Relaxed structures from a DFT study of Rh on Ta's site in Ta3N5 (Cmcm)

They can include metastable forms and reference structures, such as a clean host or a free molecule. Learned potentials proposed many of the starting structures, and made any amorphous part.

A periodic cell (N50RhTa29, charge -2), relaxed in HSE06 with forces of up to 0.13 eV/Å left:
80
Lattice="0 -10.2616 0 0 0 10.2984 -9.6807 -5.1308 0" pbc="T T T"
Ta -7.746 -11.63 0.602
Ta -3.862 -11.639 0.613
Ta -9.679 -6.498 0.637
Ta -5.813 -6.51 0.617
Ta -1.927 -6.501 0.602
N -0.001 -7.101 0.739
N -5.806 -12.244 0.76
N -7.748 -7.107 0.768
N -3.877 -7.112 0.759
N -1.939 -1.976 0.769
N -7.759 -9.788 1.222
N -3.878 -9.785 1.215
N -0.005 -9.771 1.224
N -5.808 -4.654 1.215
N -1.929 -4.655 1.221
N -7.741 -12.683 2.573
Ta -7.784 -8.258 2.584
Ta -3.895 -8.245 2.567
Ta -0.016 -8.245 2.6
N -5.824 -7.576 2.566
N -1.948 -7.556 2.571
Ta -5.816 -3.112 2.575
Ta -1.927 -3.126 2.586
N -0.006 -2.467 2.553
N -3.866 -2.442 2.572
N -7.74 -9.79 3.943
N -3.882 -9.79 3.918
N -0.004 -9.744 3.884
N -5.801 -4.658 3.92
N -1.948 -4.66 3.941
N -5.786 -12.246 4.364
N -7.764 -7.086 4.38
N -3.898 -7.113 4.361
N -0.002 -7.058 4.395
N -1.918 -1.963 4.386
Ta -3.85 -11.642 4.531
Ta -5.825 -6.506 4.533
Ta -7.739 -11.675 4.555
Ta -1.942 -6.542 4.561
Ta -9.675 -6.386 4.627
Ta -3.879 -8.902 5.748
Rh -0.002 -8.783 5.738
Ta -7.754 -8.9 5.756
Ta -5.803 -3.77 5.76
Ta -1.92 -3.766 5.755
N -7.675 -13.415 5.894
N -9.674 -8.317 5.926
N -5.821 -8.275 5.911
N -2.006 -8.281 5.907
N -3.849 -3.146 5.909
N -3.875 -10.752 6.365
N -7.715 -10.746 6.377
N -9.674 -5.615 6.416
N -5.791 -5.621 6.364
N -1.952 -5.615 6.377
N -5.781 -12.975 7.728
N -9.672 -12.923 7.741
Ta -7.739 -12.312 7.675
Ta -3.85 -12.283 7.716
N -7.736 -7.841 7.742
N -3.892 -7.847 7.736
Ta -5.801 -7.154 7.721
Ta -1.909 -7.185 7.676
Ta -9.669 -7.098 7.694
N -1.929 -2.697 7.733
N -7.731 -10.749 9.073
N -3.866 -10.746 9.078
N -9.674 -5.611 9.105
N -5.806 -5.616 9.078
N -1.942 -5.619 9.071
N -7.732 -13.424 9.526
N -5.814 -8.287 9.546
N -1.938 -8.293 9.525
N -3.86 -3.156 9.54
N 0.001 -3.154 9.549
Ta -9.679 -14.018 9.669
Ta -7.762 -8.897 9.666
Ta -3.88 -8.887 9.671
Ta -5.804 -3.759 9.677
Ta -1.924 -3.773 9.671

A periodic cell (N50RhTa29, charge -4), relaxed in HSE06 with forces of up to 0.13 eV/Å left:
80
Lattice="0 -10.2616 0 0 0 10.2984 -9.6807 -5.1308 0" pbc="T T T"
Ta -7.746 -11.627 0.617
Ta -3.866 -11.639 0.631
Ta -5.823 -6.516 0.642
Ta -0.009 -1.368 0.568
Ta -1.921 -6.53 0.664
N -9.67 -12.222 0.754
N -5.801 -12.241 0.768
N -7.767 -7.088 0.776
N -3.894 -7.118 0.759
N -1.939 -1.982 0.78
N -0.156 -9.779 1.11
N -7.767 -9.779 1.222
N -3.907 -9.793 1.234
N -5.8 -4.659 1.235
N -1.932 -4.672 1.237
N -1.968 -7.6 2.545
N -0.004 -2.534 2.548
Ta -9.63 -13.484 2.6
N -7.723 -12.692 2.566
Ta -7.774 -8.282 2.592
Ta -3.881 -8.26 2.574
N -5.824 -7.56 2.566
Ta -1.931 -3.157 2.59
Ta -5.813 -3.129 2.581
N -3.877 -2.445 2.567
N -9.22 -15.1 3.563
N -7.736 -9.813 3.943
N -3.89 -9.782 3.946
N -5.781 -4.652 3.944
N -1.966 -4.691 3.944
N -0.017 -7.137 4.331
N -1.942 -1.969 4.335
N -5.793 -12.24 4.372
N -7.725 -7.139 4.399
N -3.895 -7.124 4.381
Ta -3.85 -11.632 4.538
Ta -9.665 -6.444 4.506
Ta -7.75 -11.719 4.612
Ta -1.92 -6.62 4.629
Ta -5.818 -6.498 4.553
Rh -0.398 -9.046 5.204
Ta -7.758 -8.9 5.737
Ta -1.927 -3.798 5.718
Ta -3.88 -8.881 5.801
Ta -5.819 -3.727 5.79
N -5.814 -8.282 5.933
N -0.001 -3.214 5.885
N -3.851 -3.141 5.914
N -7.646 -13.312 5.962
N -2.041 -8.185 6.055
N -0.285 -0.523 6.287
N -3.878 -10.751 6.378
N -7.749 -10.729 6.393
N -5.839 -5.61 6.378
N -1.903 -5.595 6.402
Ta -0.046 -1.91 7.602
Ta -7.757 -12.295 7.697
Ta -3.845 -12.277 7.73
N -7.765 -7.806 7.726
Ta -5.836 -7.133 7.737
N -1.941 -2.695 7.742
N -5.751 -12.995 7.773
N -3.94 -7.85 7.787
Ta -1.881 -7.143 7.774
N -9.668 -12.71 7.951
N -9.602 -5.598 9.036
N -7.692 -10.727 9.095
N -3.871 -10.739 9.09
N -5.803 -5.608 9.094
N -1.999 -5.601 9.12
N -0.017 -3.144 9.54
Ta -9.677 -13.995 9.632
N -7.713 -13.427 9.556
N -5.848 -8.275 9.57
N -1.967 -8.3 9.554
N -3.854 -3.146 9.569
Ta -7.784 -8.884 9.66
Ta -3.907 -8.872 9.668
Ta -5.797 -3.753 9.681
Ta -1.931 -3.766 9.687

A periodic cell (N50RhTa29, net moment 2 μB), relaxed in HSE06 with forces of up to 0.22 eV/Å left:
80
Lattice="0 -10.2616 0 0 0 10.2984 -9.6807 -5.1308 0" pbc="T T T"
Ta -7.733 -11.632 0.601
Ta -3.866 -11.633 0.609
Ta -9.678 -6.491 0.637
Ta -5.807 -6.502 0.608
Ta -1.942 -6.501 0.604
N -0.001 -7.099 0.75
N -5.804 -12.243 0.763
N -7.746 -7.107 0.767
N -3.878 -7.112 0.761
N -1.935 -1.975 0.767
N -7.746 -9.781 1.214
N -3.872 -9.782 1.212
N -5.812 -4.65 1.213
N -1.94 -4.649 1.213
N -0.001 -9.774 1.263
Ta -0.01 -8.212 2.549
N -7.749 -12.691 2.573
Ta -7.755 -8.258 2.565
Ta -3.885 -8.252 2.571
N -5.81 -7.577 2.572
N -1.938 -7.554 2.571
Ta -5.817 -3.12 2.571
Ta -1.948 -3.126 2.567
N -3.874 -2.446 2.575
N -0.002 -2.439 2.571
N -7.751 -9.786 3.938
N -3.87 -9.792 3.924
N -5.808 -4.661 3.925
N -1.927 -4.654 3.937
N -0.008 -9.736 4.001
N -5.81 -12.251 4.383
N -7.749 -7.108 4.378
N -3.875 -7.122 4.384
N -0.003 -7.098 4.393
N -1.933 -1.975 4.381
Ta -7.75 -11.649 4.547
Ta -3.877 -11.642 4.531
Ta -5.803 -6.511 4.529
Ta -1.93 -6.514 4.546
Ta -9.679 -6.555 4.567
Rh -0.007 -8.861 5.702
Ta -7.739 -8.901 5.761
Ta -3.867 -8.905 5.76
Ta -5.817 -3.773 5.762
Ta -1.941 -3.768 5.765
N -7.75 -13.431 5.903
N -9.677 -8.254 5.911
N -5.81 -8.295 5.912
N -1.924 -8.3 5.905
N -3.865 -3.163 5.912
N -3.879 -10.754 6.361
N -7.743 -10.746 6.373
N -9.668 -5.574 6.357
N -5.801 -5.622 6.359
N -1.938 -5.615 6.372
N -5.807 -12.97 7.71
Ta -7.753 -12.295 7.706
Ta -3.862 -12.282 7.721
N -7.748 -7.809 7.722
N -3.866 -7.842 7.708
Ta -5.791 -7.151 7.72
Ta -1.899 -7.163 7.71
Ta -9.666 -7.105 7.739
N -1.924 -2.678 7.72
N -9.676 -12.94 7.764
N -7.743 -10.741 9.077
N -3.871 -10.746 9.076
N -9.679 -5.602 9.102
N -5.799 -5.616 9.074
N -1.927 -5.61 9.075
N -7.738 -13.415 9.54
N -9.678 -8.269 9.538
N -5.807 -8.283 9.528
N -1.938 -8.284 9.539
N -3.868 -3.153 9.529
Ta -7.751 -8.888 9.675
Ta -3.874 -8.891 9.675
Ta -0.001 -8.876 9.671
Ta -5.809 -3.762 9.675
Ta -1.933 -3.758 9.675

A periodic cell (N50RhTa29, charge +4, net moment 2 μB), relaxed in HSE06 with forces of up to 0.94 eV/Å left:
80
Lattice="0 -10.2616 0 0 0 10.2984 -9.6807 -5.1308 0" pbc="T T T"
Ta -7.738 -11.627 0.602
Ta -3.887 -11.63 0.596
Ta -9.628 -6.487 0.616
Ta -5.752 -6.485 0.605
Ta -1.929 -6.515 0.675
N -1.914 -1.978 0.739
N -9.666 -12.264 0.766
N -5.817 -12.25 0.754
N -7.701 -7.11 0.752
N -3.843 -7.119 0.777
N -9.66 -14.92 1.211
N -7.669 -9.775 1.203
N -3.839 -9.784 1.209
N -5.84 -4.65 1.203
N -2.001 -4.637 1.224
Ta -7.63 -8.264 2.536
N -9.653 -7.524 2.537
Ta -2.01 -3.094 2.529
Ta -9.649 -13.399 2.591
N -7.759 -12.684 2.582
Ta -3.817 -8.294 2.606
N -5.735 -7.602 2.589
N -1.903 -7.54 2.561
Ta -5.833 -3.125 2.56
N -3.891 -2.443 2.556
N -7.779 -9.75 3.929
N -5.716 -4.662 3.912
N -1.853 -4.584 3.896
N -9.563 -14.916 4.041
N -3.793 -9.797 3.951
N -7.688 -7.081 4.341
Ta -9.631 -6.6 4.261
N -5.826 -12.254 4.373
N -0.025 -7.139 4.421
Ta -1.888 -6.374 4.413
N -1.942 -1.989 4.373
Ta -7.744 -11.598 4.52
Ta -3.895 -11.644 4.522
N -3.771 -7.187 4.489
Ta -5.745 -6.487 4.504
Rh -9.472 -13.972 5.762
Ta -4.075 -8.91 5.81
Ta -7.816 -8.845 5.755
Ta -5.756 -3.78 5.76
Ta -1.916 -3.682 5.79
N -7.689 -13.376 5.894
N -5.876 -8.347 5.907
N -9.673 -7.969 5.904
N -3.834 -3.179 5.9
N -1.791 -9.504 6.233
N -1.884 -5.653 6.281
N -5.806 -5.639 6.334
N -4.09 -10.796 6.357
N -7.841 -10.695 6.351
N -1.026 -10.309 6.532
N -3.755 -7.805 7.557
N -5.816 -12.98 7.697
Ta -3.91 -12.275 7.718
Ta -7.763 -12.221 7.702
N -7.715 -7.778 7.742
N -0.024 -7.741 7.666
Ta -5.776 -7.111 7.744
N -1.943 -2.728 7.732
Ta -1.877 -6.937 7.824
Ta -9.672 -7.205 7.915
N -9.645 -5.597 9.021
N -7.712 -10.725 9.071
N -3.817 -10.747 9.073
N -5.758 -5.614 9.072
N -1.879 -5.567 9.115
N -7.756 -13.388 9.501
N -9.653 -8.301 9.521
N -5.727 -8.289 9.49
N -1.911 -8.239 9.542
N -3.893 -3.153 9.542
Ta -9.67 -13.968 9.686
Ta -7.644 -8.888 9.668
Ta -3.806 -8.903 9.701
Ta -5.833 -3.745 9.672
Ta -1.993 -3.702 9.73

A periodic cell (N50RhTa29, charge +1, net moment 3 μB), relaxed in HSE06 with forces of up to 0.18 eV/Å left:
80
Lattice="0 -10.2616 0 0 0 10.2984 -9.6807 -5.1308 0" pbc="T T T"
Ta -7.725 -11.637 0.598
Ta -3.865 -11.631 0.607
Ta -9.679 -6.489 0.628
Ta -5.811 -6.5 0.608
Ta -1.952 -6.505 0.601
N -0.002 -7.11 0.748
N -5.804 -12.244 0.764
N -7.756 -7.112 0.774
N -3.879 -7.112 0.762
N -1.928 -1.978 0.776
N -7.731 -9.785 1.219
N -3.858 -9.784 1.212
N -0.003 -9.775 1.24
N -5.827 -4.653 1.212
N -1.954 -4.653 1.219
Ta -0.011 -8.202 2.532
N -7.753 -12.691 2.574
Ta -7.714 -8.27 2.569
Ta -3.876 -8.257 2.572
N -5.807 -7.594 2.569
N -1.937 -7.555 2.572
Ta -5.829 -3.127 2.573
Ta -1.988 -3.138 2.571
N -3.881 -2.463 2.572
N -0.003 -2.4 2.606
N -7.769 -9.777 3.945
N -3.881 -9.791 3.927
N -5.803 -4.66 3.928
N -1.911 -4.645 3.944
N -0.002 -9.753 3.999
N -5.815 -12.248 4.379
N -7.735 -7.092 4.372
N -3.868 -7.119 4.38
N -0.002 -7.129 4.395
Ta -9.677 -6.597 4.431
N -1.947 -1.957 4.374
Ta -7.753 -11.652 4.548
Ta -3.889 -11.641 4.533
Ta -5.787 -6.509 4.533
Ta -1.923 -6.518 4.547
Rh -0.004 -8.893 5.718
Ta -7.74 -8.886 5.763
Ta -3.871 -8.912 5.76
Ta -5.812 -3.78 5.765
Ta -1.937 -3.753 5.765
N -7.732 -13.426 5.904
N -5.818 -8.292 5.915
N -1.944 -8.291 5.907
N -9.675 -8.159 5.9
N -3.856 -3.162 5.912
N -3.88 -10.755 6.363
N -7.76 -10.738 6.372
N -5.796 -5.625 6.362
N -1.921 -5.605 6.371
N -9.679 -5.454 6.439
N -5.8 -12.966 7.714
N -9.674 -12.949 7.728
Ta -7.744 -12.291 7.692
Ta -3.866 -12.284 7.721
N -7.742 -7.827 7.736
N -3.869 -7.835 7.715
Ta -5.786 -7.155 7.722
Ta -1.91 -7.158 7.693
N -1.927 -2.693 7.73
Ta -9.667 -7.173 7.814
N -7.733 -10.742 9.081
N -3.862 -10.75 9.079
N -9.675 -5.605 9.075
N -5.81 -5.62 9.078
N -1.94 -5.611 9.079
N -7.742 -13.408 9.528
N -9.679 -8.279 9.529
N -5.801 -8.292 9.535
N -1.931 -8.277 9.527
N -3.873 -3.16 9.535
Ta -7.723 -8.899 9.679
Ta -3.867 -8.894 9.675
Ta 0 -8.86 9.668
Ta -5.815 -3.764 9.674
Ta -1.958 -3.771 9.681

A periodic cell (N50RhTa29, charge +6), relaxed in DD-RSH-CAM with forces of up to 0.40 eV/Å left:
80
Lattice="0 -10.2616 0 0 0 10.2984 -9.6807 -5.1308 0" pbc="T T T"
Ta -7.733 -11.623 0.622
Ta -3.894 -11.62 0.596
Ta -9.64 -6.503 0.637
Ta -5.746 -6.484 0.604
Ta -1.932 -6.511 0.668
N -1.925 -1.983 0.739
N -9.666 -12.275 0.773
N -5.822 -12.248 0.755
N -7.702 -7.117 0.751
N -3.836 -7.119 0.775
N -9.65 -14.931 1.24
N -7.65 -9.773 1.205
N -3.813 -9.779 1.205
N -5.847 -4.645 1.194
N -2.015 -4.637 1.214
Ta -9.65 -13.4 2.542
Ta -7.628 -8.254 2.529
N -9.663 -7.541 2.536
Ta -2.022 -3.108 2.523
N -7.771 -12.671 2.589
Ta -3.812 -8.289 2.597
N -5.73 -7.592 2.592
N -1.886 -7.521 2.571
Ta -5.825 -3.127 2.55
N -3.896 -2.448 2.551
N -3.818 -9.784 3.939
N -7.792 -9.731 3.928
N -5.727 -4.655 3.908
N -1.852 -4.598 3.9
N -9.613 -14.898 4.13
N -7.699 -7.064 4.337
Ta -9.647 -6.638 4.263
N -5.82 -12.236 4.371
Ta -1.902 -6.387 4.417
N -1.949 -1.989 4.369
Ta -7.701 -11.566 4.484
Ta -3.888 -11.627 4.502
N -3.762 -7.178 4.497
N -0.004 -7.244 4.498
Ta -5.756 -6.486 4.488
Rh -9.321 -13.94 5.726
N -7.655 -13.368 5.832
Ta -4.104 -8.892 5.801
Ta -7.818 -8.837 5.767
Ta -5.674 -3.807 5.761
Ta -1.903 -3.695 5.79
N -5.886 -8.328 5.896
N -9.675 -7.966 5.894
N -3.818 -3.18 5.901
N -4.05 -10.784 6.345
N -7.86 -10.694 6.336
N -1.878 -9.632 6.323
N -1.861 -5.655 6.281
N -5.778 -5.641 6.332
N -1.091 -10.359 6.564
N -3.749 -7.792 7.544
N -5.858 -12.956 7.645
N -0.018 -7.777 7.608
Ta -3.909 -12.262 7.726
Ta -7.762 -12.151 7.737
N -7.709 -7.779 7.745
N -1.946 -2.685 7.721
Ta -5.774 -7.1 7.751
Ta -1.889 -6.931 7.825
Ta -9.664 -7.228 7.952
N -9.643 -5.611 9.037
N -7.726 -10.715 9.079
N -3.83 -10.742 9.068
N -5.777 -5.609 9.073
N -1.892 -5.562 9.112
N -7.771 -13.375 9.498
N -9.659 -8.315 9.538
N -5.717 -8.284 9.49
N -1.894 -8.241 9.527
N -3.915 -3.151 9.514
Ta -9.664 -13.988 9.687
Ta -7.632 -8.866 9.682
Ta -3.797 -8.9 9.703
Ta -5.852 -3.744 9.672
Ta -2.011 -3.7 9.729

A periodic cell (N50RhTa29, charge +5, net moment 1 μB), relaxed in DD-RSH-CAM with forces of up to 0.52 eV/Å left:
80
Lattice="0 -10.2616 0 0 0 10.2984 -9.6807 -5.1308 0" pbc="T T T"
Ta -7.735 -11.626 0.611
Ta -3.889 -11.63 0.599
Ta -9.631 -6.499 0.626
Ta -5.746 -6.483 0.608
Ta -1.923 -6.518 0.676
N -1.918 -1.984 0.743
N -9.662 -12.276 0.761
N -5.818 -12.249 0.756
N -7.699 -7.112 0.757
N -3.835 -7.119 0.782
N -9.655 -14.93 1.21
N -7.652 -9.777 1.209
N -3.817 -9.784 1.207
N -5.836 -4.647 1.2
N -2.009 -4.641 1.223
Ta -7.624 -8.264 2.534
N -9.661 -7.538 2.528
Ta -2.019 -3.106 2.529
Ta -9.64 -13.423 2.564
N -7.77 -12.678 2.59
Ta -3.812 -8.291 2.598
N -5.73 -7.6 2.594
N -1.883 -7.534 2.57
Ta -5.832 -3.125 2.554
N -3.894 -2.45 2.557
N -3.816 -9.788 3.942
N -7.81 -9.746 3.93
N -5.728 -4.652 3.91
N -1.851 -4.6 3.902
N -9.557 -14.92 4.058
Ta -9.637 -6.621 4.244
N -7.693 -7.073 4.332
N -5.822 -12.24 4.375
Ta -1.902 -6.389 4.418
N -1.947 -1.989 4.372
Ta -7.716 -11.588 4.511
Ta -3.892 -11.633 4.508
N -3.767 -7.178 4.496
N -0.013 -7.235 4.488
Ta -5.76 -6.476 4.497
Rh -9.389 -13.943 5.726
Ta -4.109 -8.897 5.803
Ta -7.824 -8.839 5.758
Ta -5.722 -3.786 5.763
Ta -1.912 -3.68 5.794
N -7.683 -13.34 5.888
N -5.891 -8.327 5.9
N -9.674 -7.96 5.898
N -3.833 -3.181 5.9
N -1.871 -9.553 6.247
N -7.847 -10.685 6.348
N -1.868 -5.653 6.279
N -5.804 -5.633 6.334
N -4.056 -10.786 6.351
N -1.102 -10.308 6.489
N -3.753 -7.796 7.541
N -5.827 -12.966 7.675
Ta -3.91 -12.267 7.726
Ta -7.762 -12.188 7.721
N -0.017 -7.745 7.661
N -1.944 -2.702 7.725
N -7.707 -7.781 7.751
Ta -5.775 -7.1 7.752
Ta -1.875 -6.929 7.831
Ta -9.661 -7.237 7.949
N -9.646 -5.608 9.01
N -7.716 -10.719 9.079
N -3.827 -10.743 9.075
N -5.766 -5.609 9.076
N -1.874 -5.564 9.117
N -7.756 -13.384 9.5
N -9.653 -8.317 9.541
N -5.719 -8.283 9.492
N -1.906 -8.241 9.532
N -3.899 -3.153 9.532
Ta -9.664 -13.976 9.672
Ta -7.631 -8.882 9.679
Ta -3.802 -8.9 9.705
Ta -5.839 -3.741 9.671
Ta -2.005 -3.706 9.738

A periodic cell (N50RhTa29, charge +4), relaxed in DD-RSH-CAM with forces of up to 0.17 eV/Å left:
80
Lattice="0 -10.2616 0 0 0 10.2984 -9.6807 -5.1308 0" pbc="T T T"
Ta -7.739 -11.633 0.604
Ta -3.882 -11.636 0.6
Ta -9.621 -6.503 0.624
Ta -5.742 -6.489 0.614
Ta -1.906 -6.532 0.688
N -1.912 -1.987 0.741
N -9.656 -12.283 0.756
N -5.814 -12.254 0.759
N -7.693 -7.11 0.758
N -3.829 -7.124 0.793
N -9.656 -14.936 1.195
N -7.66 -9.784 1.211
N -3.822 -9.789 1.215
N -5.827 -4.652 1.208
N -1.987 -4.65 1.227
Ta -7.626 -8.274 2.541
N -9.656 -7.534 2.52
Ta -2.007 -3.107 2.53
Ta -9.628 -13.471 2.616
N -7.769 -12.689 2.601
Ta -3.812 -8.293 2.606
N -5.73 -7.609 2.592
N -1.874 -7.552 2.582
Ta -5.831 -3.126 2.555
N -3.885 -2.454 2.554
N -7.829 -9.755 3.931
N -3.82 -9.794 3.948
N -5.727 -4.65 3.916
N -1.853 -4.601 3.896
N -9.508 -14.936 4.031
Ta -9.625 -6.592 4.235
N -7.686 -7.08 4.325
N -5.812 -12.233 4.359
Ta -1.904 -6.382 4.428
N -1.941 -2 4.368
Ta -7.718 -11.617 4.529
Ta -3.89 -11.648 4.512
N -3.771 -7.175 4.495
N -0.024 -7.236 4.505
Ta -5.762 -6.471 4.51
Ta -7.832 -8.847 5.745
Rh -9.474 -13.903 5.802
Ta -4.123 -8.908 5.801
Ta -5.777 -3.758 5.762
Ta -1.921 -3.674 5.79
N -7.676 -13.313 5.895
N -5.907 -8.321 5.905
N -9.673 -7.948 5.903
N -3.837 -3.173 5.896
N -1.893 -9.401 6.09
N -1.874 -5.654 6.29
N -5.824 -5.621 6.336
N -4.074 -10.788 6.355
N -7.831 -10.685 6.361
N -1.154 -10.196 6.359
N -3.758 -7.802 7.544
N -5.802 -12.973 7.704
Ta -3.904 -12.271 7.719
Ta -7.748 -12.217 7.702
N -0.014 -7.731 7.693
Ta -5.778 -7.101 7.748
N -1.941 -2.724 7.728
N -7.705 -7.783 7.76
Ta -1.878 -6.934 7.837
Ta -9.658 -7.245 7.943
N -9.652 -5.611 8.987
N -7.693 -10.724 9.085
N -3.816 -10.748 9.077
N -5.753 -5.614 9.079
N -1.883 -5.572 9.124
N -7.748 -13.398 9.498
N -9.648 -8.32 9.545
N -5.713 -8.283 9.495
N -1.909 -8.248 9.54
N -3.888 -3.155 9.545
Ta -9.663 -13.977 9.677
Ta -7.626 -8.892 9.676
Ta -3.801 -8.908 9.711
Ta -5.83 -3.746 9.674
Ta -2 -3.713 9.74

A periodic cell (N50RhTa29, charge +3, net moment 1 μB), relaxed in DD-RSH-CAM with forces of up to 0.15 eV/Å left:
80
Lattice="0 -10.2616 0 0 0 10.2984 -9.6807 -5.1308 0" pbc="T T T"
Ta -7.734 -11.619 0.583
Ta -3.88 -11.633 0.592
Ta -9.617 -6.481 0.615
Ta -5.751 -6.483 0.602
N -5.813 -12.25 0.745
Ta -1.933 -6.514 0.673
N -1.904 -1.976 0.735
N -9.665 -12.251 0.765
N -7.696 -7.105 0.759
N -3.847 -7.12 0.78
N -9.655 -14.913 1.206
N -7.675 -9.771 1.203
N -3.836 -9.788 1.211
N -5.828 -4.651 1.199
N -1.994 -4.637 1.222
Ta -7.624 -8.264 2.548
N -9.653 -7.519 2.537
Ta -2.008 -3.093 2.525
N -3.881 -2.442 2.542
Ta -9.649 -13.385 2.596
N -7.748 -12.703 2.581
Ta -3.818 -8.298 2.617
N -5.735 -7.606 2.592
N -1.914 -7.539 2.558
Ta -5.828 -3.127 2.557
N -7.74 -9.748 3.939
N -5.721 -4.657 3.908
N -1.865 -4.579 3.892
N -9.679 -14.903 4.01
N -3.782 -9.8 3.955
N -7.688 -7.053 4.338
Ta -9.638 -6.592 4.251
N -5.808 -12.26 4.357
N -0.009 -7.071 4.364
Ta -1.882 -6.366 4.407
N -1.942 -1.992 4.372
Ta -7.741 -11.631 4.534
Ta -3.892 -11.649 4.526
N -3.771 -7.188 4.492
Ta -5.743 -6.468 4.511
Rh -9.653 -13.91 5.682
Ta -7.811 -8.854 5.739
Ta -4.069 -8.907 5.822
Ta -5.816 -3.753 5.77
Ta -1.932 -3.676 5.795
N -7.693 -13.332 5.897
N -5.863 -8.361 5.912
N -9.67 -7.976 5.891
N -3.845 -3.174 5.904
N -5.829 -5.633 6.335
N -1.891 -5.645 6.279
N -4.087 -10.799 6.357
N -7.861 -10.684 6.364
N -1.699 -9.665 6.397
N -0.9 -10.443 6.641
N -3.747 -7.809 7.55
N -5.801 -12.988 7.712
Ta -7.79 -12.256 7.651
Ta -3.915 -12.286 7.707
N -7.712 -7.755 7.738
N -0.046 -7.718 7.678
Ta -5.78 -7.104 7.742
N -1.937 -2.749 7.731
Ta -1.874 -6.933 7.822
Ta -9.664 -7.189 7.9
N -9.626 -5.59 9.034
N -7.704 -10.724 9.07
N -3.813 -10.748 9.07
N -5.753 -5.609 9.071
N -1.878 -5.563 9.117
N -7.759 -13.39 9.488
N -9.646 -8.29 9.514
N -5.726 -8.287 9.482
N -1.917 -8.243 9.546
N -3.883 -3.152 9.546
Ta -9.669 -13.966 9.696
Ta -7.649 -8.895 9.66
Ta -3.808 -8.91 9.707
Ta -5.831 -3.733 9.665
Ta -1.98 -3.697 9.721

A periodic cell (N50RhTa29, charge +2), relaxed in DD-RSH-CAM with forces of up to 0.18 eV/Å left:
80
Lattice="0 -10.2616 0 0 0 10.2984 -9.6807 -5.1308 0" pbc="T T T"
Ta -7.742 -11.625 0.59
Ta -3.877 -11.641 0.594
Ta -9.61 -6.478 0.611
Ta -5.748 -6.492 0.601
N -5.812 -12.253 0.749
Ta -1.917 -6.52 0.678
N -1.899 -1.978 0.735
N -9.663 -12.246 0.76
N -7.693 -7.105 0.756
N -3.843 -7.126 0.786
N -9.657 -14.912 1.199
N -7.693 -9.771 1.2
N -3.841 -9.795 1.212
N -5.825 -4.66 1.2
N -1.973 -4.64 1.224
N -9.647 -7.506 2.537
Ta -1.997 -3.092 2.53
N -3.874 -2.448 2.537
N -7.75 -12.716 2.582
Ta -7.628 -8.269 2.558
Ta -3.818 -8.302 2.622
N -5.736 -7.614 2.592
N -1.912 -7.556 2.564
Ta -5.836 -3.13 2.555
Ta -9.659 -13.428 2.657
N -7.718 -9.749 3.943
N -5.716 -4.666 3.907
N -1.866 -4.584 3.893
N -9.662 -14.912 3.996
N -3.77 -9.811 3.957
Ta -9.633 -6.556 4.248
N -5.8 -12.266 4.339
N -7.685 -7.06 4.34
N -0.011 -7.016 4.348
Ta -1.883 -6.373 4.419
N -1.938 -2 4.364
Ta -3.896 -11.665 4.521
N -3.778 -7.195 4.486
Ta -5.742 -6.474 4.522
Ta -7.753 -11.648 4.552
Ta -7.799 -8.847 5.736
Ta -4.04 -8.937 5.825
Rh -0.054 -8.725 5.765
Ta -5.815 -3.752 5.761
Ta -1.922 -3.663 5.785
N -7.664 -13.326 5.886
N -5.852 -8.363 5.922
N -9.665 -7.958 5.897
N -3.836 -3.169 5.901
N -1.763 -9.626 6.251
N -5.816 -5.636 6.341
N -1.896 -5.635 6.285
N -4.146 -10.815 6.354
N -7.863 -10.681 6.37
N -0.953 -10.37 6.624
Ta -7.779 -12.265 7.642
N -3.739 -7.828 7.558
N -5.79 -13.003 7.72
Ta -3.914 -12.286 7.706
N -7.717 -7.743 7.741
N -0.041 -7.703 7.697
Ta -5.782 -7.115 7.735
N -1.938 -2.755 7.737
Ta -1.87 -6.939 7.818
Ta -0.001 -2.029 7.882
N -9.619 -5.581 9.035
N -3.805 -10.751 9.069
N -7.696 -10.727 9.07
N -5.745 -5.614 9.071
N -1.886 -5.569 9.117
N -7.751 -13.392 9.49
N -9.648 -8.277 9.503
N -5.727 -8.293 9.482
N -1.918 -8.245 9.552
N -3.877 -3.156 9.553
Ta -9.666 -13.96 9.706
Ta -7.657 -8.897 9.656
Ta -3.806 -8.911 9.707
Ta -5.826 -3.74 9.667
Ta -1.972 -3.702 9.718
